{"formula": "trigonal InGa5P5Sb", "sg": "P3m1", "xc": "SevenNet-0 (machine-learned potential)", "mean atomic volume [Å^3/atom]": 23.0}
{"formula": "tetragonal Pd3Cu", "sg": "I4/mmm", "xc": "DFT-PBEsol", "remark": "without LO-TO splitting", "highest-frequency Γ mode without LO–TO splitting [1/cm]": 234}
{"formula": "YAgTe2", "sg": "P-3m1", "xc": "TM", "formation energy per atom [eV per atom]": -0.93}
{"formula": "CaRuZn", "sg": "Imma", "xc": "DFT-PBEsol", "polycrystalline longitudinal sound velocity [km/s]": 5.039, "shear sound speed (polycrystalline) [km/s]": 2.677, "θD from the mean sound velocity [K]": 342.7}
{"formula": "Zr2Si", "sg": "I4/mcm", "xc": "hybrid DFT (HSE06)", "mean atomic volume [Å^3/atom]": 19.3, "experiment": "volume 19.29 Å³/atom (diffraction)"}
{"formula": "orthorhombic GeSe", "sg": "Pmmn", "xc": "hybrid DFT (HSE06)", "calculated E_gap [eV]": 0.56, "experiment": "GeSe (Pnma): band gap 1.08 eV (powder, optical reflectance)"}
{"formula": "tetragonal EuAg2Zn2", "sg": "I4/mmm", "case": "keeping the CaAg2Zn2 lattice", "xc": "DFT (r2SCAN)", "remark": "without LO-TO splitting", "highest-frequency Γ mode without LO–TO splitting [1/cm]": 205}
{"formula": "tetragonal NbRh2Pd", "sg": "P4/mmm", "xc": "PET-OMAD-S (machine-learned potential)", "formation energy per atom [eV per atom]": -0.50}
{"formula": "tetragonal CaAlSi", "sg": "P4/nmm", "xc": "DFT (r2SCAN)", "mean atomic volume [Å^3/atom]": 21.0}
{"formula": "orthorhombic TaSi", "sg": "Pnma", "xc": "vdW-DF2", "density of states N(E) averaged over approximately EF ± 0.2 eV [states/eV per atom]": 0.606}
{"formula": "Sn2Ge3C", "sg": "P3m1", "case": "+2.4% biaxial strain in the (10-10) plane", "xc": "DFT-PBEsol", "remark": "without LO-TO splitting", "highest-frequency Γ mode without LO–TO splitting [1/cm]": 557}
{"formula": "monoclinic CaTa2O6", "sg": "C2/m", "xc": "rVV10", "remark": "doubtful: it includes the strain energy of another functional's geometry", "formation energy per atom [eV per atom]": -3.18}
{"formula": "triclinic Mg4Sn3GeSb8", "sg": "P1", "xc": "hybrid DFT (HSE06)", "mean atomic volume [Å^3/atom]": 33.8}
{"formula": "tetragonal HfNb2WO10", "sg": "P4mm", "xc": "PET-OMat-S (machine-learned potential)", "wavenumber of the lowest-lying optical phonon at the Brillouin zone centre (negative if imaginary) [1/cm]": 51.94}
{"formula": "tetragonal BaCuSn3", "sg": "I4mm", "xc": "TM", "density of states N(E) averaged over approximately EF ± 0.4 eV [states/eV per atom]": 0.293}
{"formula": "tetragonal Ba4AsTe2I", "sg": "I4/mmm", "xc": "hybrid DFT (HSE06)", "calculated E_gap [eV]": 1.38}